DFT results

Within r²SCAN, Pb₇Sn₃ (C2/m) ((001) in-plane biaxial strain of -1%) is found to have an atomic volume of 29.9 A^3/atom.

Cd₅HgTe₆ (P3m1) was studied in PET-MAD-S 1.6 (machine-learned potential), where its atomic volume equals 35.3 A^3/atom.

Within GGA-PBEsol, WPdSi₂ (P4/mmm) is found to have an atomic volume of 13.8 A^3/atom.

IrPt₃ (I4/mmm) was studied in PET-MAD-S 1.6 (machine-learned potential), where its atomic volume equals 15.0 A^3/atom.

pyrite-type SnO2 (Pa-3) (+1% uniaxial strain along [111]) was studied in PBEsol+D3, where its atomic volume equals 11.4 A^3/atom. As measured, unstrained SnO2 (P42/mnm) has a volume of 11.92 Å³/atom (diffraction).

Within optB86b-vdW, RuPt₂AuAl₂ (P-4m2) is found to have an atomic volume of 17.6 A^3/atom.

Within HSE12s+SOC, Mg3Ir2RhSi3 (P-62m) is found to have an atomic volume of 14.4 A^3/atom.

Within MS-B86bl, ScCu₄Al (F-43m) is found to have an atomic volume of 13.8 A^3/atom.

MgRuO₄Cl (C2/m) was studied in SevenNet-l3i5 (machine-learned potential), where its atomic volume equals 19.0 A^3/atom.

Within PET-OMAD-S+D3(BJ) (machine-learned potential), SrO₄Cl₂ (Ccce) is found to have an atomic volume of 15.1 A^3/atom. Experiment gives it a volume of 16.28 Å³/atom (293 K, diffraction).

PdAl (P2₁3) was studied in PET-OMat-S (machine-learned potential), where its atomic volume equals 14.7 A^3/atom.

Y3Au2Ga (P4/mmm) (+0.75% uniaxial strain along [100]) was studied in HSE, where its atomic volume equals 23.2 A^3/atom.